Computed values

When Y₂Co₃Zn₁₄ (R-3m) is calculated with GGA-PBE, the ΔHf is -0.24 eV per atom.
When Os₂WTe₃ (P4/mmm) is calculated with r²SCAN, the ΔHf is 1.48 eV per atom.
When MnNbF6 (Fm-3m) is calculated with r2SCAN+U, the calculated band gap is 0.68 eV.
As measured, Cu3(OH)2F4 (P21/c) has a volume of 10.08 Å³/atom (diffraction). When Cu₃(OH)₂F₄ (P2₁/c) is calculated with r²SCAN, the volume is 10.1 Å³/atom.
Measurements on Sr3Ga2P4 (C2/c) find a density of 3.931 g/cm³ (monoclinic, single crystal, 200 K, X-ray density). When Sr₃Ga₂P₄ (C2/c) is calculated with r2SCAN+rVV10, the ρ is 3.94 g/cm³, the formation energy ΔEcp relative to the most competing phases is -15 meV/atom and the atomisation energy per atom is 3.96 eV per atom.
We ran HSE on K2AgVS4 (Fddd) and found that its calculated minimum direct band gap is 2.06 eV.
We ran HSE on La6NiI10 (P-1) and found that its calculated minimum direct band gap is 0.40 eV.
When Mg₂In₂Te₂Se₃ (C2) is calculated with HSE06+D3, the calculated minimum direct band gap is 2.18 eV, the ρ is 4.89 g/cm³ and the formation energy ΔEcp relative to the most competing phases is 78 meV/atom.
We ran r²SCAN on Li₂ThGe₂ (P4/nmm) (no spin) and found that its ρ is 6.92 g/cm³, its atomisation energy per atom is 3.96 eV per atom and its density of states at the Fermi level is 0.16 per eV per atom.
We ran RPBE against the same structure on LiTlO2 (I41/amd) (compare: structure) and found that its E − E_ref (RPBE, ref: lower-energy structure in the trial report) is 83 meV/atom.
When ThZnGe (P63/mmc) is calculated with GGA-PBE, the volume is 21.8 Å³/atom.
We ran GGA-PBE on Heusler Ru2MnSi (Fm-3m) and found that its maximum atomic magnetic moment μ_max is 2.94 μ_B, its spontaneous magnetization is 0.00 T, its modulus of the electron spin polarization P(EF) is 0.0 % and its energetic preference for ferromagnetism over the lowest-lying alternative ordering is -37 meV per magnetic atom.